Calculated properties

Ag₂Pt₃ (space group C2/m, No. 12), Cd dopant on an Ag site, 12.5% Cd by r2SCAN => cell length a 8.755 angstrom, b 4.028 angstrom, unit cell dimension c 6.224 angstrom, average distance from the impurity site to the 12 nearest atoms 2.849 angstrom, change in cell volume per atom 0.587 %
Cd₄S₃O (space group P4̄3m, No. 215) by r2SCAN (remark: doubtful: it includes the strain energy of another functional's geometry) => enthalpy of mixing ΔH_mix from the F4̄3m end members CdO and CdS 40.91 meV atom⁻¹
Sb₂Se₃ (antimony selenide) (space group Pnma, No. 62) by SevenNet-0+D3(BJ) (machine-learned potential) => average volume per atom 26.1 A^3/atom [lab value: volume 27.09 Å³/atom (diffraction)]
alpha-sodium disulfide by PET-MAD-S 1.6 (machine-learned potential) => average volume per atom 22.3 A^3/atom [lab value: NaS (R-3m): volume 26.23 Å³/atom (diffraction)]
hexagonal chromium disilicide, neutral Si antisite on the Cr site, 27-atom cell by PBEsol => average displacement of first-nearest-neighbor atoms away from the defect site 0.027 angstrom, largest host-atom relaxation distance 0.201 angstrom
Ni₃Co₃Pd₂Fe (space group P31m, No. 157) by PET-OMat-S (machine-learned potential) => formation energy 0.03 eV per atom
Li₂RbH₃ (space group P3̄m1, No. 164), Mg dopant on a Li site, 1 in 8 by r2SCAN (remark: doubtful) => M_tot per cell 0.208 Bohr magnetons, maximum atom-resolved spin moment 0.012 Bohr magnetons
Nb (space group Im-3m), (001) surface, 6.6 Å film by PBEsol => N(E) within ~0.2 eV of E_F 1.837 states/eV per atom
Ga₆In₆P₉SbAs₂ (space group Pm, No. 6) by PBE+D3(BJ) (remark: doubtful) => reciprocal of the direction-averaged inverse hole effective mass 0.118 m_0
PtSn₃Se₂S₆ (space group R3̄m, No. 166) by WC (remark: doubtful: it includes the strain energy of another functional's geometry) => formation energy -0.46 eV per atom
NbSSe (space group P6̄m2, No. 187), Mo dopant on a Nb site (next to 6 S), 1 in 8 by PBE+D3(BJ) => N(E) within ~0.4 eV of E_F 0.645 states/eV per atom
wurtzite aluminum phosphide (101̄0) surface (space group P6₃mc, No. 186), 6.7 Å film by r2SCAN => electron affinity χ 3.89 eV
GaAlP2 (space group R3m), neutral Al-on-P antisite (next to 1 Al and 3 Ga), 28-atom cell by LDA (remark: doubtful: the moment doesn't fit the electron count, so bands are partly filled on this k-mesh) => M_tot per cell 1.058 Bohr magnetons, maximum atom-resolved spin moment 0.255 Bohr magnetons
AlTaTiC (space group P3̄m1, No. 164), neutral Al antisite on the C site (next to 6 Ti), 32-atom cell, from the pure elements by PBEsol => defect formation energy 5.97 eV
orthorhombic platinum silicide (space group Pnma, No. 62), neutral Si vacancy, 32-atom cell by LDA => N(E) within ~0.4 eV of E_F 0.233 states/eV per atom
InYN₂ (space group P3m1, No. 156) by PBE => reciprocal of the direction-averaged inverse hole effective mass 2.547 m_0
TiPI (space group P3m1, No. 156) by PBE+D3(BJ) => average volume per atom 22.9 A^3/atom
BaSrCd4P4 (space group C2/m), neutral Ba interstitial, 30-atom cell, from the pure elements by r2SCAN+D4 (remark: doubtful: it includes the strain energy of another functional's geometry) => defect formation energy 1.27 eV
Sn₂Au₇Cs₄ (space group R3̄m, No. 166), Bi dopant on a Sn site, 1 in 4 by PBEsol => N(E) within ~0.4 eV of E_F 0.296 states/eV per atom
rhombohedral germanium selenide by PBE => calculated widest band gap in the vicinity of the Fermi level 0.440 eV, calculated electronic gap between occupied and empty levels 0.440 eV [lab value: GeSe (Pnma): band gap 1.13 eV (single crystal, room-temperature absorption)]
AlGaInAs₃ (space group Pm, No. 6), neutral As vacancy (site 2 of 6), 24-atom cell by PBE+D4 (remark: doubtful) => M_tot per cell 0.018 Bohr magnetons, maximum atom-resolved spin moment 0.004 Bohr magnetons
wolframite-type ScNbO4 (space group P2/c) by PBE => formation energy -3.11 eV per atom
Cs3Sn2PbI9 (space group P-3m1) by r2SCAN (remark: doubtful: the cell and its end members may not have kept one structure) => enthalpy of mixing ΔH_mix from the Pm3̄m end members CsSnI₃ and CsPbI₃ 1.077 meV atom⁻¹
ordered Sn₀.₅Ge₀.₅O₂ (100) surface (space group Cmmm, No. 65), 13.1 Å film by PET-OMAD-S (machine-learned potential) => surface energy per unit area 1.15 J/m^2
ordered SrSe₀.₅S₀.₅ (space group P4/mmm, No. 123) by r2SCAN => average volume per atom 29.3 A^3/atom
TiMoSi4 (space group F222), (110) surface, 6.1 Å film by PBE => work function Φ 4.25 eV
Bi4PO4Cl (space group C2/m) by WC => reciprocal of the direction-averaged inverse hole effective mass 0.482 m_0
CoFeCr₂O₆ (space group R3, No. 146) by PBEsol => average volume per atom 9.3 A^3/atom
ε-FeSi-type nickel monosilicide (001) surface, 4.5 Å film by PBEsol => work function Φ 4.81 eV [lab value: NiSi (Pnma): work function 4.84 eV (approximate value)]
Ba₄F₄BrClI₂ (space group I4mm, No. 107) by PBE => CBM effective mass 0.50 m_0
cubic ReO3 (space group Pm-3m), F substituting for O, 1 in 24 by PBE (remark: doubtful) => N(E) within ~0.4 eV of E_F 0.268 states/eV per atom
La2Ni4SiGe3 (space group Amm2) by revPBE => calculated bandgap 0.00 eV